First-principles data

CdZn$_{2}$S$_{2}$Te (space group P3m1), +1% biaxial strain parallel to (11$\bar{2}$0), zero out-of-plane strain
functional: GGA-PBEsol
computed band gap E$_{g}$: 0.00 eV

Se (space group Pmma)
functional: GGA-PBEsol
bulk modulus K: 50 GPa
experiment: Se (phase not stated): bulk modulus 9.1 GPa (measurement temperature between 1 and 300 K)

lutetium nitride (space group Fm$\bar{3}$m)
functional: GGA-PBE
average volume per atom: 13.4 Å³ per atom
experiment: volume 13.53 Å³/atom (diffraction)

LiLaAg$_{2}$ (space group P4/mmm)
functional: GGA-PBEsol
Θ$_{D}$ (elastic): 194.3 K

Sr2TiSnO6 (space group P4/mmm), at 4 GPa
functional: GGA-PBE
average volume per atom: 12.7 Å³ per atom

zinc pyroarsenate (space group C2/m), (010) biaxial strain, ε = +1.2%
functional: GGA-PBE
harmonic mean of the directional hole effective masses: 1.633 m₀
ΔE vs. the undeformed cell: 1.269 meV atom⁻¹
mean in-plane normal stress in the tension-positive convention: 1.703 GPa

AgGaO2 (space group P63/mmc), on the lattice of AgAlO2
functional: DFT-LDA
computed E$_{g}$ (direct): 2.186 eV
experiment: unstrained AgGaO2 (Pna21): band gap 2.2 eV (powder)

Mg2CdZn3Se6 (space group P3m1), -1% biaxial strain in the (11-20) plane
functional: WC
CBM effective mass: 0.12 m₀

Sc$_{2}$InGaS$_{6}$ (space group Cm), (001) biaxial strain, ε = +1%
functional: r²SCAN+rVV10
CBM effective mass: 0.82 m₀

Ge5Si3 (space group P3m1), at 0.5 GPa
functional: TPSS
average volume per atom: 22.1 Å³ per atom

ordered Hg$_{0.5}$Zn$_{0.5}$S (space group P3m1), (0001) biaxial strain, ε = -1.2%
functional: GGA-PBEsol
remark: without LO-TO splitting
maximum zone-center phonon frequency (no LO-TO splitting): 330 1/cm

InGa2Sb3 (space group P63mc)
functional: GGA-PBEsol
elastic stiffness coefficient c$_{44}$: 20.09 GPa
isotropic Poisson ratio (VRH): 0.284
empirically estimated Vickers hardness: 3.592 GPa
polycrystalline P-wave velocity: 3.753 km/s
transverse elastic wave velocity in the polycrystal: 2.061 km/s
Θ$_{D}$ (elastic): 218.6 K

HfWTa$_{2}$Si$_{4}$ (space group Pm)
functional: PET-OMat-S (machine-learned potential)
bulk modulus K: 195 GPa

RuNiSi$_{4}$ (space group P4/mmm)
functional: GGA-PBEsol
elastic stiffness coefficient c$_{33}$: 228.5 GPa
elastic stiffness coefficient c$_{44}$: 72.06 GPa
isotropic Poisson ratio (VRH): 0.369
polycrystalline P-wave velocity: 6.577 km/s
transverse elastic wave velocity in the polycrystal: 2.997 km/s
Θ$_{D}$ (elastic): 418.5 K

YScGaN3 (space group Cm), -2% biaxial strain in the (001) plane
functional: GGA-PBEsol
distance from gallium to the furthest atom in its first coordination sphere: 2.325 angstrom
lattice strain Δd/d$_{0}$ of the (001) planes: 1.175 %

Li$_{6}$CTe (space group P$\bar{6}$m2)
functional: GGA-PBE
formation enthalpy: -0.12 eV atom⁻¹

Bi$_{2}$CrIrO$_{6}$ (space group P4mm)
functional: SevenNet-0 (machine-learned potential)
average volume per atom: 13.0 Å³ per atom

zirconia (space group Pca2$_{1}$), (100) biaxial strain, ε = +1%
functional: HSE06@PBE
computed band gap E$_{g}$: 5.74 eV
experiment: unstrained ZrO2 (P21/c): band gap 5.3 eV

Li$_{4}$TiCO$_{6}$ (space group C2), (001) biaxial strain, ε = -2%
functional: r²SCAN
unit-cell parameter a: 9.391 angstrom
b-axis lattice constant: 5.277 angstrom
lattice parameter c: 5.701 angstrom
D$_{calc}$: 2.588 g/cm³
mean nearest-neighbour distance: 1.650 angstrom
minimum first-shell distance around O: 1.271 angstrom

HfSiN$_{2}$O (space group Cc)
functional: MACE-MPA-0+D3(BJ) (machine-learned potential)
remark: without LO-TO splitting
maximum zone-center phonon frequency (no LO-TO splitting): 940 1/cm

MoFeCuZn (space group P4mm)
functional: GGA-PBEsol
D$_{calc}$: 9.068 g/cm³
mean nearest-neighbour distance: 2.563 angstrom
unit-cell parameter a: 2.595 angstrom
lattice parameter c: 7.636 angstrom
Zn-site bond length averaged over the 14 nearest neighbours: 2.793 angstrom

HfZr$_{2}$TiO$_{8}$ (space group Pm), +3.6% [100] uniaxial strain
functional: GLLB-SC
computed band gap E$_{g}$: 5.83 eV

YGa2AlN4 (space group Pm)
functional: DFT-LDA
harmonic mean of the directional hole effective masses: 1.730 m₀

cubic perovskite CaSnO3 (space group Pm-3m)
functional: GGA-PBE
remark: doubtful
harmonic mean of the directional hole effective masses: 1.058 m₀

WMoTe4, sheet
functional: GGA-PBE
CBM depth below vacuum: 3.72 eV

Ti$_{2}$Nb$_{2}$VN$_{5}$ (space group I4mm)
functional: LAK
DOS within ~0.2 eV of E$_{F}$: 0.484 states/eV per atom

BaCuTiO$_{4}$ (space group I4mm), 8 GPa
functional: PET-OMAD-S (machine-learned potential)
average volume per atom: 11.8 Å³ per atom

CrSBr (space group Pmmn), no spin
functional: HSE
computed band gap E$_{g}$: 0.00 eV
experiment: CrSBr (Pmmn): optical gap 1.37 eV (20 K, exciton resonance from polarised reflectance)

SnPb$_{2}$SeTe$_{2}$ (space group P$\bar{3}$m1)
functional: GGA-PBEsol
CBM effective mass: 0.12 m₀

Sr$_{2}$HfSnO$_{6}$ (space group P4/mmm)
functional: GGA-PBE
formation enthalpy: -2.76 eV atom⁻¹

In$_{4}$Ga$_{2}$PAs$_{5}$ (space group C2), (001) biaxial strain, ε = +0.75%
functional: GGA-PBE
ΔE vs. the undeformed cell: 0.748 meV atom⁻¹
mean in-plane normal stress in the tension-positive convention: 0.583 GPa

AlGaS$_{3}$ (space group R32)
functional: GGA-PBEsol
D$_{calc}$: 3.655 g/cm³
mean nearest-neighbour distance: 2.379 angstrom
unit-cell parameter a: 6.077 angstrom
lattice parameter c: 16.44 angstrom
S-site bond length averaged over the 4 nearest neighbours: 2.432 angstrom